LDA predicts that L10 NiFe [P4/mmm] (sheared by +2.25% between the [001] and [100] axes) has a density of states within about 0.2 eV of the Fermi level of 0.695 states/eV per atom, a mean Fermi velocity of 4.200 10⁵ m/s, a spin polarisation near the Fermi level of -11.92 %, a largest spin moment on one atom of 2.419 μB, an energy relative to the unstrained cell of 2.586 meV/atom and a shear stress of 3.573 GPa. Experiment gives unstrained NiFe (alloy, Fm-3m) an ordered moment of 2.6 μB (for Fe, neutron diffuse scattering).

r2SCAN+rVV10 predicts that Sr3Fe2O4Cl2 [I4/mmm] has a density of states within about 0.4 eV of the Fermi level of 0.226 states/eV per atom, a spin polarisation near the Fermi level of -67.09 % and a largest spin moment on one atom of 3.452 μB. Measurements on it find an ordered moment of 2.82 μB (for Fe).

HSE06+D3(BJ) predicts that C12H4I4O2S4 [P-1] has a formation energy of 0.05 eV/atom.

TPSSh gives NaSrSb [P6_3/mmc] (under uniaxial strain of +0.5% in the [1-100] direction) a calculated smallest direct gap of 0.328 eV, an energy relative to the unstrained cell of 0.027 meV/atom and a uniaxial stress, positive in tension of 0.075 GPa.

TASK predicts that MgPb3S3Se [R3m] (ε_biax = +1.5% in the (0001) plane) has a median energy of the optical transitions of 4.445 eV.

PBEsol gives U2W [I4/mmm] (remark: without LO-TO splitting) a highest zone-center phonon frequency of 157 cm-1.

PBEsol predicts that SnCdSe2 [P4/mmm] has a volume of 24.2 Å³/atom.

HSE06 predicts that CsRbSn2O3 [R-3m] (remark: doubtful: the k-mesh, or the interpolation on it, may be too coarse) has a reflectance at 589 nm of 12.44 %, a refractive index at 589 nm of 2.059 and an extinction coefficient at 589 nm of 0.219.

r²SCAN predicts that Hg2Mn3Se4Te [Imm2] has a formation energy of -0.59 eV/atom.

r²SCAN predicts that YAg2Si2 [I4/mmm] has a formation energy of -0.43 eV/atom.

HSE06 gives Be2Zn2STe3 [Pmm2] (at 1.5 GPa) an onset of strong absorption (10 per μm) of 3.837 eV, a reflectance at 589 nm of 20.79 %, a refractive index at 589 nm of 2.676, an extinction coefficient at 589 nm of 0.000, a refractive index at 193 nm of 2.687 and an extinction coefficient at 193 nm of 2.787.

TPSS gives NbMoCr2N2 [P4mm] (-1.5% biaxial strain in the (001) plane) a density of states within about 0.2 eV of the Fermi level of 0.383 states/eV per atom.

r²SCAN gives Ba4PtOI2 [P2/m] a volume of 35.2 Å³/atom.

rSCAN gives GeP2 [Pa-3] a formation energy of 0.08 eV/atom.

PET-OMat-S (machine-learned potential) gives Ca2CoPdZn [Imm2] (remark: without LO-TO splitting) a highest zone-center phonon frequency of 218 cm-1.

HSE06+D3(BJ) gives C9H6FeO8 [P-1] (remark: without LO-TO splitting) a highest zone-center phonon frequency of 3202 cm-1.

BEEF-vdW predicts that CoPt3 [Pm-3m] (+1.5% strain along the [110] axis, no transverse cell relaxation) has a calculated band gap of 0.00 eV.

r²SCAN predicts that MoFeIr2 [Pmmm] (remark: not the ground state) has a density of states within about 0.2 eV of the Fermi level of 0.643 states/eV per atom, a mean Fermi velocity of 4.849 10⁵ m/s, a spin polarisation near the Fermi level of -22.62 %, a shear modulus (Hill average) of 151.0 GPa, a Young's modulus (Hill average) of 385.7 GPa and a largest spin moment on one atom of 3.041 μB.

EAM (force field) gives CoNiAg [P3m1] a volume of 13.4 Å³/atom.

LDA gives C6H6TlIO2 [P-1] (keeping the C6H6AlIO2 lattice) a hole mass (harmonic mean over directions) of 2.628 m_e.

PBEsol predicts that ordered Ge2.5Si2.5C2 [R3m] (pressure: 2 GPa) has a density of states within about 0.4 eV of the Fermi level of 0.214 states/eV per atom.

HSE06 gives BaCu2SiSe4 [I222] (+0.8% uniaxial strain along [100]) a volume of 25.5 Å³/atom.

PBEsol gives ScHfCu4Ga2 [P4/mmm] a density of 8.560 g/cm³, a mean distance to the nearest neighbour of 2.668 Å, a lattice constant a of 4.486 Å, a lattice constant c of 5.948 Å and a mean distance from the Hf site to its 14 nearest neighbours of 2.898 Å.

LDA gives ordered Ba0.5Ca0.5F [R-3m] a lowest optical phonon at the zone centre (negative if imaginary) of 109.0 cm⁻¹.

DD-r2SCANH gives RbZnInCl6 [P312] (keeping the CsZnInCl6 lattice) a calculated band gap of 7.11 eV.

revTPSS predicts that Ti2PdAuGa4 [Amm2] has a density of states within about 0.2 eV of the Fermi level of 0.732 states/eV per atom.

r2SCAN+rVV10 predicts that RuSe4 [C2/m] (+3% biaxial strain in the (001) plane, other dimensions held) has a density of states within about 0.2 eV of the Fermi level of 0.273 states/eV per atom, an energy relative to the unstrained cell of 19.63 meV/atom and a mean in-plane stress, positive in tension of 4.749 GPa.

PBEsol+D3 gives AgNCO [Cmcm] (at 6 GPa) a calculated band gap of 1.44 eV. In the lab, AgNCO (Cmcm) at ambient pressure shows an optical gap of 4.0 eV (optical).

HSE06+D3 gives carbon oxysulfide [R3m] (ε_biax = +1% in the (10-10) plane) a volume of 23.2 Å³/atom.

SevenNet-l3i5 (machine-learned potential) predicts that TaMoSi3C5 [R3m] has a shear modulus (Hill average) of 71.05 GPa, a Young's modulus (Hill average) of 190.7 GPa, an elastic constant C11 of 343.3 GPa, an elastic constant C12 of 140.6 GPa, an elastic constant C13 of 122.3 GPa and an elastic constant C33 of 351.1 GPa.

MS-PBEl predicts that NbMoSi2C4 [P3m1] has a calculated band gap of 0.00 eV.

HSE06 gives CdZn2STe2 [C222] (ε_biax = +1% in the (001) plane) a lattice constant a of 4.296 Å, a lattice constant b of 7.297 Å, a lattice constant c of 9.627 Å, a density of 5.837 g/cm³, a mean distance to the nearest neighbour of 2.617 Å and a shortest distance from Zn to its first shell of neighbours of 2.502 Å.